Simulation summary

- HfZrO4 [Pc]: HSE06@PBE calculated VBM–CBM gap 5.95 eV
- SnCdTe2 [C2/m], on the lattice of SnGeTe2: optB86b-vdW calculated VBM–CBM gap 0.00 eV
- V2TaNbSe8 [C2/m]: GGA-PBEsol calculated VBM–CBM gap 0.00 eV
- Al3GaH12 [R-3m]: r²SCAN calculated VBM–CBM gap 2.64 eV
- WSSe [P-3m1], biaxially strained by +2.4% in the (0001) plane, cell otherwise fixed: optB88-vdW calculated VBM–CBM gap 0.73 eV; vs expt.: WSSe (P3m1): optical gap 1.89 eV (film, 1 layer, 4 K, reflectance contrast and photoluminescence)
- TiSi4C5 [R3m], -1.2% equibiaxial strain in (11-20): GFN1-xTB (tight binding) calculated VBM–CBM gap 0.47 eV
- ordered CdS0.5Se0.5 [R3m], +1.5% equibiaxial strain in (0001): r²SCAN calculated VBM–CBM gap 1.01 eV
- Se [P3121]: HSE calculated VBM–CBM gap 1.10 eV; vs expt.: band gap 1.86 eV
- CuAu-ordered GaSb0.5As0.5 [P-4m2], pressure: 4 GPa: HSE calculated VBM–CBM gap 0.56 eV; vs expt.: GaSb0.5As0.5 (alloy, F-43m) at ambient pressure: band gap 0.81 eV
- Zn2YNbO6 [Cc]: GGA-PBE calculated VBM–CBM gap 3.32 eV
- BiTaTe4 [P-6m2]: SCAN calculated VBM–CBM gap 0.00 eV
- Hf4Al3 [P6/mmm]: revPBE calculated VBM–CBM gap 0.00 eV
- NiCu3 [C2/m], biaxially strained by +2.25% in the (001) plane, cell otherwise fixed: GGA-PBE calculated VBM–CBM gap 0.00 eV; vs expt.: unstrained Cu0.75Ni0.25 (alloy, Fm-3m): band gap 0 eV (metallic, no gap)
- LaMgSi [I41md], on the lattice of LaAlSi: LDA calculated VBM–CBM gap 0.00 eV
- Ti4S7Se [R3m], on the lattice of Ge4S7Se: B3LYP (remark: doubtful: the step to a band edge, which was taken from another method's bands, may not hold here) calculated VBM–CBM gap 0.86 eV
- ordered MgHf0.5Ti0.5O3 [P4/mmm]: GGA-PBEsol calculated VBM–CBM gap 0.74 eV